Ta₂Ag₉Ni [I4/mmm], I4/mmm site ordering, fraction of unlike pairs = 56%; HSE06; density of states within about 0.4 eV of the Fermi level: 0.354 states/eV per atom
TaWCSi [R3m]; MACE-MPA-0 (machine-learned potential); formation energy: -0.17 eV/atom
Hf₂Ni₃Si₄ [P-3m1]; LDA; density of states within about 0.2 eV of the Fermi level: 0.357 states/eV per atom
Sc₂GeTe [P-3m1]; MACE-MPA-0 (machine-learned potential); formation energy: -0.93 eV/atom
MgVO₃ [R-3], ferromagnetic; r2SCAN; density of states within about 0.4 eV of the Fermi level: 0.485 states/eV per atom; spin polarisation near the Fermi level: 99.99 %
MgGeO3 [P4mm]; r2SCAN+D3(BJ); volume: 11.1 Å³/atom; vs expt.: MgGeO3 (C2/c): volume = 10.88 Å³/atom (293 K, diffraction)
Ge₂Bi₂Te₅ [Cm], +0.8% biaxial strain parallel to (100); TASK; computed smallest direct gap: 0.575 eV
V2W3Sn [Cmmm]; SG4; computed band gap: 0.00 eV
Mg₂Pb₂SbPAs₂ [P1]; PBEsol; formation energy: -0.05 eV/atom
Sr2BiSbO4BrCl [Pm], at 4 GPa; HSE06; longest distance from Cl to its first shell of neighbours: 3.048 Å; change in volume: -8.472 %
monoclinic ZrO₂ [P2₁/c], applied [100]–[010] shear of +2.25%; PBEsol; energy relative to the unstrained cell: 2.409 meV/atom; shear stress: 2.947 GPa
MoReS4 [P-3m1], at 0.5 GPa; r2SCAN+D3(BJ); lattice constant a: 3.182 Å; lattice constant c: 24.07 Å; density: 6.460 g/cm³; mean distance to the nearest neighbour: 2.393 Å; shortest distance from Re to its first shell of neighbours: 2.376 Å; longest distance from Re to its first shell of neighbours: 2.394 Å
Ca₃HfTiMnO₉ [P3m1]; r2SCAN; volume: 11.7 Å³/atom
Co3Ni2 [P4/mmm]; BEEF-vdW; net magnetic moment: 1.27 μB/atom; vs expt.: Co0.6Ni0.4 (alloy, Fm-3m): saturation moment per atom = 1.33 μB
MnSeO₄ [Cmcm], -1.5% biaxial strain parallel to (001); CHGNet 0.3.0 (machine-learned potential); volume: 13.7 Å³/atom; vs expt.: unstrained MnSeO4 (Pnma): volume = 13.39 Å³/atom (diffraction)
Mn4PdPt [Amm2], on the lattice of Mn4PdNi; r2SCAN (remark: doubtful); density of states within about 0.2 eV of the Fermi level: 0.735 states/eV per atom; spin polarisation near the Fermi level: 13.17 %; largest spin moment on one atom: 2.606 μB
CoNiFeCu [Pmm2], -1.5% biaxial strain parallel to (001); EAM (force field); volume: 11.2 Å³/atom
Fe5Pb [P4/mmm]; r2SCAN; net magnetic moment: 2.31 μB/atom
MnB2 [P6/mmm]; PBEsol (remark: not the ground state); lowest optical phonon at the zone centre (negative if imaginary): 389.5 cm⁻¹
rutile VO2 [P42/mnm], +1.5% uniaxial strain along [110], other dimensions held; PBEsol; density of states within about 0.2 eV of the Fermi level: 0.515 states/eV per atom; spin polarisation near the Fermi level: 83.80 %; largest spin moment on one atom: 0.817 μB; energy relative to the unstrained cell: 3.385 meV/atom; uniaxial stress, positive in tension: 7.454 GPa
α′-Ag₃In; LDA; density of states within about 0.2 eV of the Fermi level: 0.282 states/eV per atom; mean Fermi velocity: 12.54 10⁵ m/s
C7H10NO5P [P-1], at 2 GPa; M06-SX; computed band gap: 4.71 eV
Ti3S4Te2 [P-3m1], -2.25% biaxial strain in the (0001) plane; LDA; density of states within about 0.2 eV of the Fermi level: 0.415 states/eV per atom
WAg2Ni2 [C2/m], -1% biaxial strain in the (001) plane; PBEsol+DMFT; largest lasting moment of a d shell in the paramagnet: 0.038 μB; largest instantaneous moment of a d shell: 1.031 μB; mass enhancement of the quasiparticles: 1.154
Ga₃B₃As₄Sb₂ [P3m1], -2.4% biaxial strain parallel to (0001); PET-MAD-S 1.6 (machine-learned potential); energy relative to the unstrained cell: 12.05 meV/atom; mean in-plane stress, positive in tension: -4.274 GPa
VS₂H [R3m], keeping the NbS₂H lattice; rVV10; shear modulus (Hill average): 20.84 GPa; Young's modulus (Hill average): 49.67 GPa; elastic constant C11: 114.0 GPa; elastic constant C12: 42.80 GPa; elastic constant C13: 0.94 GPa
Mg5SSeTe3 [R3m], +1.2% uniaxial strain along [1-100]; HSE06; lattice constant c: 53.75 Å; density: 3.423 g/cm³; mean distance to the nearest neighbour: 2.624 Å; shortest distance from S to its first shell of neighbours: 2.440 Å; longest distance from S to its first shell of neighbours: 2.618 Å; mean transverse strain: -0.382 %
SrPdF₆ [R-3m]; PET-MAD-S 1.6 (machine-learned potential); formation energy: -2.59 eV/atom
VNiSi [P-62m]; AM05 (remark: not the ground state); computed band gap: 0.00 eV
NbMn₈Co₃ [P3m1]; r2SCAN (remark: doubtful); formation energy: 0.27 eV/atom
tetradymite-type Bi₂SeTe₂; HSE06; computed smallest direct gap: 0.674 eV; vs expt.: band gap = 0.3 eV (n-type)
Ca₄Ni₄Al [C2/m], +0.75% biaxial strain parallel to (010); HISS; density of states within about 0.2 eV of the Fermi level: 0.362 states/eV per atom; energy relative to the unstrained cell: 0.636 meV/atom; mean in-plane stress, positive in tension: 0.701 GPa